Simulation summary

Formula; Symmetry; System; Method; Remark; Result; expt.
ordered Cd₀.₅Zn₀.₅WO₄; P2; +3% equibiaxial strain in (010); PBEsol; -; "strain energy 13.68 meV atom⁻¹; avg. in-plane stress (+ = tension) 6.247 GPa"; -
K₄P₃Cl₃; Cm; -; HSE06@PBE; -; calculated minimum direct energy gap 2.713 eV; -
GaBS₂; P-6m2; -; rev-vdW-DF2; -; directionally averaged hole effective mass (harmonic mean) 0.790 m0; -
Ba₂ZrSnO₆; Fm-3m; -; HSE06; -; calculated VBM–CBM gap 6.16 eV; BaZr0.5Sn0.5O3 (alloy, Pm-3m): band gap 4.2 eV (UV-vis diffuse reflectance at room temperature)
ordered Ga₀.₅Al₀.₅As₀.₅Sb₀.₅; R3m; -2% equibiaxial strain in (0001); PBE; without LO-TO splitting; highest phonon wavenumber at q = 0 (without LO–TO splitting) 330 cm⁻¹; -
Hg₂ZnS₂Se; Imm2; -; PET-OMat-S (machine-learned potential); -; bulk elastic modulus 51 GPa; -
CdHgSeTe; R3m; at 2 GPa; PBE; -; volume 31.7 Å³ per atom; -
ordered HgBeS₁.₅Se₀.₅; P3m1; -; SevenNet-l3i5 (machine-learned potential); -; bulk elastic modulus 60 GPa; -